DFT results

[r2SCAN+rVV10] PtO7N2 (#14): chain–chain binding energy E_bind = 279 meV/Å
[r2SCAN meta-GGA] Ru2CaO6 (#62): theoretical density = 5.38 g/cm3, ΔE vs. competing phases = -45 meV atom⁻¹, crystal binding energy relative to isolated atoms = 5.18 eV per atom
[r2SCAN meta-GGA] PdFeZr2 (#225): shear modulus = 39 GPa, Young's modulus of elasticity = 107 GPa
[r2SCAN+U] Mo3O5 (#147): E_form = -1.92 eV per atom
[HSE06+D3] NbRuO5 (#14): maximum atomic magnetic moment μ_max = 1.28 μ_B, μ0M = 0.00 T
[r2SCAN meta-GGA] NbMnCa2O6 (#1), (010) facet: surface energy per unit area = 1.10 J m-2
[r2SCAN meta-GGA] RuSr3O5 (#127) (remark: the magnetic order is undecided): maximum atomic magnetic moment μ_max = 1.10 μ_B, μ0M = 0.18 T, spin polarization ratio at the Fermi energy (absolute value) = 100 %, E(lowest non-FM order) − E(FM) = 0.0 meV per magnetic atom
[vdW-DF-cx] NbCuO3 (#12): average volume per atom = 13.6 Å^3/atom; vs measured: volume 13.54 Å³/atom (diffraction)
[r2SCAN meta-GGA] W5Si (#123): theoretical density = 17.15 g/cm3, crystal binding energy relative to isolated atoms = 7.33 eV per atom, total DOS at the Fermi energy = 0.709 per eV per atom
[r2SCAN+U] Cu2NiO3 (P2/c): average volume per atom = 10.0 Å^3/atom
[HSE06 hybrid DFT] MoGa3Zn2O8 (#95): net magnetization = 0.00 μB/atom
[r2SCAN meta-GGA] MoPtCu2O6 (#5), no spin: E_form = -1.15 eV per atom
[r2SCAN meta-GGA] Ir2Ag2O5 (#1): average volume per atom = 12.2 Å^3/atom
[r2SCAN meta-GGA] Co2PdGa3 (P-3m1): maximum atomic magnetic moment μ_max = 1.10 μ_B, μ0M = 0.31 T, spin polarization ratio at the Fermi energy (absolute value) = 2 %, E(lowest non-FM order) − E(FM) = 19 meV per magnetic atom
[HSE06 hybrid DFT] iron(III) selenide (#44): calculated minimum direct energy gap = 1.80 eV
[r2SCAN meta-GGA] Fe2Ti2C (#227): maximum atomic magnetic moment μ_max = 2.70 μ_B, μ0M = 0.75 T, spin polarization ratio at the Fermi energy (absolute value) = 40 %, E(lowest non-FM order) − E(FM) = 208 meV per magnetic atom
[r2SCAN+rVV10] CoBr2 (Pnnm), (120) surface: surface energy per unit area = 0.26 J m-2
[r2SCAN meta-GGA] L-antimony(III) oxyfluoride (#62): average volume per atom = 17.9 Å^3/atom; vs measured: volume 16.62 Å³/atom (diffraction)
[r2SCAN meta-GGA] Fe5Si2S (#123): E_form = -0.04 eV per atom
[r2SCAN meta-GGA] LaNb3Ga2B4 (P2/c): E_form = -0.78 eV per atom
[r2SCAN meta-GGA] Co2GaB (P-3m1): maximum atomic magnetic moment μ_max = 0.66 μ_B, μ0M = 0.00 T, spin polarization ratio at the Fermi energy (absolute value) = 0.00 %, E(lowest non-FM order) − E(FM) = -18 meV per magnetic atom
[HSE06 hybrid DFT] Ag6O9Se2 (#225), no spin: calculated band-gap energy = 1.29 eV
[r2SCAN meta-GGA] OsBiO4 (#63): theoretical density = 9.73 g/cm3, ΔE vs. competing phases = 11 meV atom⁻¹, crystal binding energy relative to isolated atoms = 4.85 eV per atom
[HSE06 hybrid DFT] V2CrFeLiCsO9 (#11): calculated minimum direct energy gap = 2.84 eV
[r2SCAN meta-GGA] Au5NiCaAs3 (#14): average volume per atom = 18.9 Å^3/atom
[r2SCAN meta-GGA] MoTi3N5 (#63): calculated band-gap energy = 0.00 eV
[the RPA on formation and cohesion (on r2SCAN's orbitals)] BAsO3 (#146): ΔEf^RPA = -1.89 eV per atom, cohesive energy E_coh from ACFDT-RPA = 5.04 eV per atom
[r2SCAN meta-GGA] RuTi2Si (#8): net magnetization = 0.01 μB/atom
[r2SCAN+rVV10] nickel(II) telluride (#166): average volume per atom = 21.0 Å^3/atom; vs measured: NiTe (P63/mmc): volume 18.15 Å³/atom (diffraction)
[r2SCAN+rVV10] sulvanite-type copper tantalum selenide: average volume per atom = 22.1 Å^3/atom
[r2SCAN+rVV10] Ga4CaAs4 (#164): net magnetization = 0.00 μB/atom
[r2SCAN meta-GGA] La3Fe4Sn13 (Pm-3n): bulk modulus K = 65 GPa